[HSE06] MgS₂O₇ (#19): computed least direct gap = 7.69 eV
[HSE06] Cu₂MgO₄ (#141): computed least direct gap = 2.71 eV
[HSE06] melilite-type Sr₂MgSi₂O₇: computed least direct gap = 6.63 eV, computed band gap with spin-orbit coupling = 6.33 eV; vs measured: optical gap = 7.29 eV (powder, 10 K, host exciton peak in synchrotron VUV excitation spectrum)
[HSE06] ZnIn₂SnN₄ (#121): computed least direct gap = 0.80 eV
[r²SCANh] LiAg₇Hf₄(PO₄)₈ (#1): computed least direct gap = 3.77 eV, computed band gap with spin-orbit coupling = 3.72 eV, density = 5.10 g/cm³, energy above competing phases = 41 meV/atom
[HSE06] alpha-Fe₂O₃: computed least direct gap = 3.44 eV, density = 5.28 g/cm³, energy above competing phases = -114 meV/atom; vs measured: smallest direct gap = 2.58 eV (corundum, photoelectrochemical spectral response), density = 5.25 g/cm³ (hematite)
[HSE06] NdScO3 (Pnma) (remark: 4f levels left out): computed least direct gap = 6.15 eV; vs measured: NdScO3 (Pnma): optical gap = 5.52 eV (extrapolated as a direct edge, at an unstated temperature, by spectroscopic ellipsometry, on a film)
[r²SCANh] Ti2SnO6 (P-31m): computed least direct gap = 3.77 eV, computed band gap with spin-orbit coupling = 3.29 eV, density = 5.38 g/cm³, energy above competing phases = 48 meV/atom